DFT results

* CuInSiTe$_4$ (I$\bar{4}$, No. 82): HSE06 volume per atom 32 A^3/atom
* KMgBi (P4/nmm), at 8 GPa: r2SCAN unit cell dimension a 4.588 Å, lattice constant c 7.742 Å, theoretical density 5.552 g/cm³, mean distance to the closest neighbouring atom 3.006 Å, minimum first-shell coordination distance d$_{min}$ of K 3.303 Å, distance from K to its farthest first-shell neighbor 3.570 Å; vs expt.: KMgBi (P4/nmm) at ambient pressure: a = 4.881, c = 8.382 Å
* Br$_3$H$_2$I$_2$In (P1, No. 1): HSE06+D3(BJ) theoretical energy gap 3.5 eV
* HfSnS2Te2 (P3m1), +1% uniaxial strain along [11-20]: MS-B86bl DOS within ~0.2 eV of E$_F$ 0.208 states/eV per atom
* AgBTe$_2$ (I$\bar{4}$2d, No. 122): HSE06 volume per atom 24 A^3/atom
* Al5As3Sb2 (R3m), on the lattice of Ga5As3Sb2: r2SCAN mean distance to the closest neighbouring atom 2.493 Å, ⟨d$_{NN}$⟩ (Al site, 4-fold coordination) 2.540 Å
* Cu$_2$Ir$_2$Ni (C2/m, No. 12): HSE03 theoretical energy gap 0.0 eV
* S$_4$SnTi (P3m1, No. 156), (0001)-plane biaxial strain: -3%: PBEsol+DMFT largest long-lived d-shell local moment in the paramagnetic state 0.000 μ_B, maximum equal-time d-shell moment 1.437 μ_B